Computed values

[PBEsol] Ta2Sr2O7 (Cmcm): energy of formation = -3.10 eV per atom
[PBEsol] TiRh2Al5 (Cm), +1.6% uniaxial strain along [001]: volume = 14.8 Å³ per atom
[TPSSh] Bi2Sb4SeTe8 (Cm), +3.6% biaxial strain in the (001) plane: theoretical band gap = 0.39 eV
[vdW-DF-C09] GaNiIrMg (F-43m): elastic constant C44 = 110.8 GPa, Poisson's ratio (Hill average) = 0.367
[PET-OMat-S (machine-learned potential)] FeTi2 (I4/mmm), (110) biaxial strain, ε = +1.5%: volume = 14.3 Å³ per atom
[HSE06] NbTaSc2O8 (Pnc2): theoretical band gap = 4.49 eV
[PBEsol] InGeP (P63mc), -4.5% biaxial strain in the (11-20) plane, other dimensions held: reflectance at 589 nm = 70.72 %, refractive index at 589 nm = 2.923, extinction coefficient at 589 nm = 4.954, refractive index at 193 nm = 0.568, extinction coefficient at 193 nm = 2.478
[HSE06] Sc3Ag3VTe8 (R-3m), at 6 GPa: theoretical band gap = 0.00 eV
[CHGNet 0.3.0 (machine-learned potential)] Co6Mo7 (R-3m), under uniaxial strain of +1.5% in the [1-100] direction: energy relative to the unstrained cell = 1.333 meV/atom, uniaxial stress, positive in tension = 2.265 GPa
[MACE-MPA-0 (machine-learned potential)] Ti5VTa4 (P4/mmm): bulk modulus = 134 GPa
[optB88-vdW] AlIrTcTa (P4/nmm) (remark: doubtful): density of states within about 0.4 eV of the Fermi level = 0.277 states/eV per atom
[GW (G₀W₀@PBE)] AlInPAs (Pmm2): theoretical band gap = 1.67 eV
[r2SCAN] fluorite-type In2Au, under uniaxial strain of +1.5% in the [111] direction: volume = 23.8 Å³ per atom [observed: unstrained In2Au (Fm-3m): volume = 22.91 Å³/atom (diffraction)]
[revM06] SnAg2SrS3Se (P1), under uniaxial strain of +1.5% in the [010] direction: theoretical band gap = 2.63 eV
[HSE06] TlMnF3 (Pm-3m), +2% uniaxial strain along [001], other dimensions held: largest spin moment on one atom = 4.624 μB [observed: unstrained TlMnF3 (Pm-3m): ordered moment = 4.9 μB (for Mn, neutron powder diffraction)]
[HSE12] AgBC4N4 (P-43m), -1.6% biaxial strain in the (001) plane: theoretical smallest direct gap = 6.636 eV, median energy of the optical transitions = 10.35 eV